Computed values

Zr2Ta2Au (space group I4/mmm) | DFT (r2SCAN) | V/N 19.6 A^3/atom
Ca2HfZrSb4 (space group P2/m) | HSEsol | softest optical mode frequency at q = 0 (negative if unstable) 58.45 cm⁻¹
FePd (space group I4₁/amd), +1% biaxial strain in the (001) plane, other dimensions held | DFT (LDA) | density of electronic states g(E) within roughly 0.2 eV on either side of the Fermi level 1.057 states/eV per atom | average electron speed at the Fermi level 2.836 10⁵ m/s | spin polarization near the Fermi level -72.69 % | largest on-site spin moment 2.750 Bohr magnetons | elastic strain energy 3.783 meV/atom | average in-plane normal stress (+ tensile, − compressive) 4.495 GPa [experiment: unstrained FePd (CuAuI type, P4/mmm): ordered moment 2.85 μB (for Fe)]
NaAg₃HfSe₄ (space group P4̄3m) | DFT-PBEsol | ε(0) 7.3
NaSnAs (space group P63mc) | B3PW91 | calculated band gap 1.04 eV [experiment: band gap 0.65 eV (powder, diffuse reflectance)]
Pd₉MgZn₂ (space group P3̄m1) | DFT-PBEsol | density of electronic states g(E) within roughly 0.4 eV on either side of the Fermi level 0.863 states/eV per atom | GH 44.61 GPa | isotropic Young's modulus in the Voigt–Reuss–Hill (VRH) scheme 123.2 GPa | highest Γ-point phonon frequency of the simulation cell 281.9 cm⁻¹ | mixing enthalpy with respect to Pm3̄m Pd₃Zn and Pm3̄m Pd₃Mg 2.123 meV/atom | Poisson's ratio from the Hill-averaged bulk and shear moduli 0.381
SrCaNBr (space group P2/m) | PET-OMAD-S (machine-learned potential) | GH 33.27 GPa | isotropic Young's modulus in the Voigt–Reuss–Hill (VRH) scheme 82.06 GPa | highest Γ-point phonon frequency of the simulation cell 425.2 cm⁻¹ | mixing enthalpy with respect to R3̄m Sr₂NBr and R3̄m Ca₂NBr 23.45 meV/atom | Poisson's ratio from the Hill-averaged bulk and shear moduli 0.233 | vL (polycrystal) 4.777 km s⁻¹
MgO (space group P4₂/mnm) | PET-OMAD-S (machine-learned potential) | GH 33.87 GPa | isotropic Young's modulus in the Voigt–Reuss–Hill (VRH) scheme 92.00 GPa | elastic stiffness coefficient c11 115.6 GPa | elastic stiffness coefficient c12 94.69 GPa | elastic stiffness coefficient c13 95.92 GPa | elastic stiffness coefficient c33 201.8 GPa [experiment: MgO (Fm-3m): shear modulus 128 GPa, Young's modulus 303.4 GPa (ceramic)]
Li₃LaBi₂ (space group P3̄m1) | DFT-PBEsol | E_f -0.77 eV per atom
BaSrHf₃S₈ (space group Cm) | hybrid DFT (HSE06) | calculated band gap 2.60 eV
BaSrH₃Br (space group C2/m) | DFT-PBEsol (remark: without LO-TO splitting) | highest optical phonon frequency at Γ 993 cm⁻¹
VPtS₃Se (space group P3m1) | HSE06+D3(BJ) | net spin moment 0.17 μB per atom
BaHfSb₂O₈ (space group P3̄m1) | DFT (r2SCAN) (remark: doubtful) | hole eff. mass (directional harmonic avg.) 2.662 m_0
V₂B₃ (space group Cmcm), +1% uniaxial strain along [100] | hybrid DFT (HSE06) | V/N 8.1 A^3/atom [experiment: unstrained V2B3 (Cmcm): volume 8.41 Å³/atom (diffraction)]
2H-WSe₂ (space group P6₃/mmc), +3% uniaxial strain along [11-20], other dimensions held | MS-PBEl | calculated lowest direct bandgap 1.336 eV [experiment: unstrained WSe2 (2H, P63/mmc): smallest direct gap 1.78 eV (single crystal, 117 K, A exciton series limit, n = 2 to 5, thickness above 200 nm, exciton absorption series)]
zinc-blende ZnSe (space group F4̄3m), +3% uniaxial strain along [111] | hybrid DFT (HSE06) | calculated band gap 2.27 eV [experiment: unstrained ZnSe (zincblende, F-43m): band gap 2.7 eV (298 K)]